Na2Cd2SSe2 in C2/m | DFT-PBEsol | cell volume per atom 26 Å^3/atom
Mg2CuAgAl2 in C2/m, No. 12 | DFT (r2SCAN) | cell volume per atom 17 Å^3/atom
L10 MnNi | hybrid DFT (HSE06) | cell volume per atom 13 Å^3/atom; vs measured: volume 11.89 Å³/atom (diffraction)
GdGa3O6 in R3 | MACE-MPA-0 (machine-learned potential) | cell volume per atom 11 Å^3/atom
Mo8CuAg in P-1, No. 2 | HISS | cell volume per atom 15 Å^3/atom
Ru2Si3 in I4/mmm | DFT (r2SCAN) | cell volume per atom 13 Å^3/atom; vs measured: Ru2Si3 (P-4c2): volume 13.47 Å³/atom (diffraction)
Mg2SeTe in I-42d, No. 122 | DFT (LDA) | cell volume per atom 29 Å^3/atom
ZnHg3Se2Te2 in Cmm2, No. 35 | DFT-PBEsol | cell volume per atom 30 Å^3/atom
CoRhF6 in R-3, No. 148 | DFT (r2SCAN) | cell volume per atom 12 Å^3/atom
RbKNaSb in F-43m | DFT (r2SCAN) | cell volume per atom 34 Å^3/atom
tetragonal barium molybdate, +0.75% (001) biaxial strain | PET-OMat-S (machine-learned potential) | cell volume per atom 18 Å^3/atom; vs measured: unstrained BaMoO4 (I41/a): volume 16.67 Å³/atom (298 K, diffraction)
Ca2InCuP2 in P-6m2, No. 187 | DFT (LDA) | cell volume per atom 20 Å^3/atom